Calculated properties

tetragonal AlGa2As3 (I-4m2, tetragonal)
functional: r2SCAN+D3(BJ)
isotropic aggregate VP: 5.409 km/s
transverse wave speed cT in a polycrystalline solid: 3.127 km/s
elastic Debye temperature θD: 365.4 K

monoclinic BiCsO2 (C2/c, monoclinic)
functional: DFT-r2SCAN
wavenumber of the lowest-lying optical phonon at the Brillouin zone centre (negative if imaginary): 47.50 cm⁻¹

rock salt NbN, at 5 gigapascals
functional: DFT-PBE
remark: doubtful
density of states within about 0.2 eV of the Fermi energy: 0.446 states/eV per atom

rhombohedral TiMg2GeO6 (R3, rhombohedral)
functional: AM05
electron band mass: 1.31 m0

orthorhombic Ga10Ni2ScY (Pmmm, orthorhombic)
functional: DFT (LDA)
E_form: -0.51 eV atom⁻¹

L12 Co3Ti
functional: DFT-PBE
a-axis lattice constant: 3.602 angstrom
density: 7.986 g cm⁻³
average distance from each atom to its closest neighbor: 2.547 angstrom
experiment: a = 3.571 Å (diffraction)

1T-HfSe2
functional: DFT (LDA)
remark: without LO-TO splitting
highest Γ-point phonon frequency: 221 cm⁻¹

cubic HgTe (F-43m, cubic)
functional: DFT-r2SCAN
polycrystalline shear modulus in the Voigt-Reuss-Hill approximation: 13.68 GPa
VRH-averaged elastic modulus E: 36.83 GPa
elastic stiffness coefficient c11: 50.23 GPa
elastic stiffness coefficient c12: 34.91 GPa
elastic stiffness coefficient c44: 20.15 GPa
Hill-averaged Poisson ratio: 0.347
experiment: shear modulus = 14.7 GPa, Young's modulus = 39.4 GPa (290 K, Hill average from single-crystal stiffnesses), C11 = 59.7 GPa, C12 = 35.8 GPa (zincblende, 300 K), C44 = 22.2 GPa, Poisson's ratio = 0.35 (290 K, Hill average from single-crystal stiffnesses)

tetragonal ZrS2 (P42/nmc, tetragonal)
functional: PET-MAD-S 1.6 (machine-learned potential)
mean atomic volume: 21.1 Å3/atom

rhombohedral InSc3YN5 (R3m, rhombohedral)
functional: DFT-PBEsol
E_form: -1.56 eV atom⁻¹

jadeite (AlNaSi2O6) (C2/c, monoclinic)
functional: HSE06@PBE
theoretical VBM–CBM gap: 7.44 eV

TaNbAl6 (C2/m), at 2 GPa
functional: DFT-PBEsol
mean atomic volume: 15.4 Å3/atom

SiO2 (P6222)
functional: DFT-PBEsol
ΔE relative to P6522: 0.27 meV/atom

monoclinic B6P5N (Cm, monoclinic), shear strain of +3% between the [100] and [010] directions
functional: DFT (LDA)
direction-averaged hole mass mh (harmonic mean): 0.324 m0

trigonal MoNbHf2N4 (P3m1, trigonal)
functional: DFT-PBE
E_form: -1.00 eV atom⁻¹

trigonal GaIn3Se2S2 (P3m1, trigonal)
functional: revPBE+D3(BJ)
electron band mass: 0.14 m0

tetragonal NiFeMn (I4mm, tetragonal)
functional: DFT-r2SCAN
total magnetic moment per atom: 0.00 Bohr magnetons per atom

trigonal ordered In0.5Al0.5P (P3m1, trigonal), at the lattice parameters of GaAlP2
functional: PET-MAD-S 1.6 (machine-learned potential)
polycrystalline shear modulus in the Voigt-Reuss-Hill approximation: 33.89 GPa
VRH-averaged elastic modulus E: 93.02 GPa
elastic stiffness coefficient c11: 169.7 GPa
elastic stiffness coefficient c12: 104.2 GPa
elastic stiffness coefficient c13: 82.45 GPa
elastic stiffness coefficient c33: 219.3 GPa

orthorhombic NiCoFeMn (Cmmm, orthorhombic), at 1.5 gigapascals
functional: DFT-r2SCAN
density of states within about 0.2 eV of the Fermi energy: 1.099 states/eV per atom
spin polarisation of the electronic states near the Fermi level: -2.09 %
largest on-site spin moment: 2.604 μB

MgZn3S3Te (P3m1)
functional: DFT-PBEsol
wavenumber of the lowest-lying optical phonon at the Brillouin zone centre (negative if imaginary): 42.17 cm⁻¹

orthorhombic TiZrPb2O6 (Amm2, orthorhombic)
functional: DFT-PBEsol
remark: doubtful: it includes the strain energy of another functional's geometry
E_form: -2.43 eV atom⁻¹

lonsdaleite (C), (0001) biaxial strain, ε = -1%
functional: MACE-MPA-0 (machine-learned potential)
ΔE vs. the undeformed cell: 4.581 meV/atom
average of the two in-plane principal stresses (tension taken as positive): -12.95 GPa

GaAlP2 (R3m), +1.2% shear strain between [0001] and [1-100]
functional: PET-OMat-S (machine-learned potential)
ΔE vs. the undeformed cell: 0.369 meV/atom
shear stress: 0.461 GPa

ordered W0.5Mo0.5Te2, isolated sheet, under an in-plane biaxial strain of +1.2%
functional: DFT-PBE
theoretical Eg^dir: 0.972 eV